First-principles data

Compound	Space group	measured	Theory	Formation energy from the elements [eV/atom]
layered perovskite calcium pyroniobate	P2₁	formation enthalpy = -3346 kJ/mol (298.15 K)	r2SCAN	-3.2
orthorhombic Ag₃CsDy₂Te₅	Cmcm	-	r2SCAN+rVV10	-1.0
tetragonal CCeCr₂Si₂	P4/mmm	-	r2SCAN	-0.4
triclinic Cr₂F₂Li₃O₈P₂	P-1	-	r2SCAN+U	-2.6